With RPBE, we obtain for Ni2In3 in #164 an adsorption energy of atomic hydrogen at the GGA-RPBE level of -0.20 eV, an OH adsorption energy (RPBE) of 0.20 eV and a RPBE adsorption energy of H relative to that of OH of -0.40 eV.
Calculations on Sc16Hf15WN32 in #166 with DFT-r2SCAN yield a ρ_calc of 9.17 g/cm³, an energy relative to competing phases of 17 meV per atom, an energy of cohesion of 7.07 eV atom⁻¹ and a DOS(EF) of 0.19 per eV per atom.
With r2SCAN+rVV10, we obtain for SbAs7S6 in #6 a theoretical minimum direct band gap of 2.26 eV.
Calculations on Zr32O9N27 in R-3m with DFT-r2SCAN yield a formation energy from the elements of -2.22 eV atom⁻¹.
Calculations on a scheelite-type SrMoO4(114) slab in #88 with DFT-r2SCAN yield a surface energy γ of 0.63 J m⁻².
With r2SCAN+D4, we obtain for Nb3S2 in I4/mmm a shear modulus G of 59 GPa and a Young's modulus (Y) of 140 GPa.
Calculations on Pb5Hf4ZrO15 in #161 with DFT-r2SCAN yield a ρ_calc of 9.66 g/cm³, an energy relative to competing phases of 22 meV per atom and an energy of cohesion of 6.26 eV atom⁻¹.
Calculations on CuReO4 in Fd-3m with DFT-r2SCAN yield a compression modulus of 90 GPa. Measurements on CuReO4 (I41cd) find a bulk modulus of 26 GPa (295 K, synchrotron X-ray diffraction in a diamond anvil cell with helium).
Calculations on LuNi in #221 with DFT-r2SCAN yield a V/N of 17.6 Å^3/atom.
Calculations on calcite-type InBO3 with DFT-r2SCAN yield a theoretical bandgap of 3.57 eV. Experiment gives it a band gap of 5.3 eV (calcite type, powder).
Calculations on a Pu2C3-type La2C3(310) slab with DFT-r2SCAN (remark: perhaps lowered by a distortion) yield a surface energy γ of 0.78 J m⁻².
With r2SCAN+rVV10, we obtain for Sr2AuAs in Fm-3m a ρ_calc of 6.87 g/cm³, an energy relative to competing phases of 37 meV per atom and an energy of cohesion of 3.79 eV atom⁻¹.